Calculated properties

[optB86b-vdW] ZnCdSb2P2 in P1, #1: calculated band gap = 0.00 eV
[HSE06] BaGa3Cd in I4mm, #107: calculated band gap = 0.00 eV
[B1WC] zinc molybdenum oxide in I4_1/a, #88, external pressure of 4 GPa: calculated band gap = 2.82 eV; vs experimental value: ZnMoO4 (P2/c) at ambient pressure: band gap 3.17 eV (powder, diffuse reflectance)
[r²SCAN] MoPt3 in Pmmn, #59, +1.6% biaxial strain parallel to (100), zero out-of-plane strain: calculated band gap = 0.00 eV